Calculated properties

compound; space group; case; theory; remark; result; expt.
AgCuGa2O4; P-6m2; at 1.5 GPa; PBEsol+U; -; atomic volume 11 Å³/atom; -
Ba2Ni3; P-3m1; -; HISS; -; atomic volume 28 Å³/atom; -
TiMnNiAl; #216; -; HSE06 hybrid DFT; doubtful: it includes the strain energy of another functional's geometry; E_form -0.2 eV/atom; -
BaRu2Sb2; #139; -; r2SCAN meta-GGA; without LO-TO splitting; highest Γ-point phonon frequency 242 1/cm; -
HP-clinoenstatite magnesium metasilicate; -; -; HSE06 hybrid DFT; -; computed E_g 6.7 eV; MgSiO3 (enstatite, Pbca): band gap 8.8 eV (300 K, normal-incidence specular reflectance)
TaOsP; #189; -; TM; doubtful: it includes the strain energy of another functional's geometry; E_form -0.6 eV/atom; -
WZ indium monophosphide; -; -; PET-OMAD-S (machine-learned potential); -; atomic volume 25 Å³/atom; InP (F-43m): volume 25.27 Å³/atom (diffraction)
Cs4AuHCl2; #10; -; PET-MAD-S 1.6 (machine-learned potential); without LO-TO splitting; highest Γ-point phonon frequency 431 1/cm; -
TaNiCo4; #216; -; r2SCAN+rVV10; -; atomic volume 12 Å³/atom; -
AuAg3; I4/mmm; -3% biaxial strain in the (001) plane, other dimensions held; DFT (PBEsol); without LO-TO splitting; highest Γ-point phonon frequency 198 1/cm; -
W2NiSi; #123; -; DFT (PBEsol); -; "average DOS within approximately ±0.2 eV of the Fermi level 0.639 states/eV per atom; mean Fermi velocity ⟨v_F⟩ 4.408 10⁵ m/s"; -
ordered In0.4Sc0.6N; #12; -; r2SCAN meta-GGA; -; atomic volume 12 Å³/atom; -
H2CdO2; Cm; +2% biaxial strain in the (001) plane; HSE06 hybrid DFT; -; computed E_g 3.4 eV; H2CdO2 (P-3m1): band gap 4.45 eV (nanostructure, 40 nm, optical absorption)
BiAs2PS6; #6; -; r2SCAN+D3(BJ); -; maximum zone-centre vibrational frequency of the computational cell 498.1 1/cm; -
ordered CdSi0.5Ge0.5P0.5As1.5; #1; -; PET-OMat-S (machine-learned potential); -; atomic volume 25 Å³/atom; -
fluorite-type CuAl2; Fm-3m; -; HSE06 hybrid DFT; -; atomic volume 16 Å³/atom; CuAl2 (I4/mcm): volume 14.96 Å³/atom (diffraction)